Calculated properties

Task: estimate the r²SCAN result for RbBaPS4 (space group Pnma).
Answer: total magnetic moment per atom 0.00 μB/atom

Q: What does r²SCAN give for V_N^{0} in monoclinic Th2Fe2Ge2N (space group No. 12) (N-rich)?
A: The energy of formation is 3.13 eV.

Task: estimate the HSE06 result for LuTa3O9 (space group P21/m).
Answer: computed band gap E_g 4.96 eV

Task: estimate the r²SCAN result for monoclinic K3AlO3 (space group No. 12).
Answer: computed minimum direct band gap 3.68 eV

Task: estimate the r²SCAN result for PrMn2GeSi (space group I4mm) (remark: 4f moments left out).
Answer: total magnetic moment per atom 0.00 μB/atom

Task: estimate the HSE06 result for orthorhombic lanthanum orthoborate.
Answer: computed band gap E_g 6.74 eV

Q: What does BEEF-vdW give for Zr2Ge (space group I4/mcm)?
A: The total magnetic moment per atom is 0.00 μB/atom.

Task: estimate the rev-vdW-DF2 result for rhombohedral elemental bismuth.
Answer: average volume per atom 35.9 A^3/atom
As measured, it has a volume of 35.07 Å³/atom (78 K, diffraction).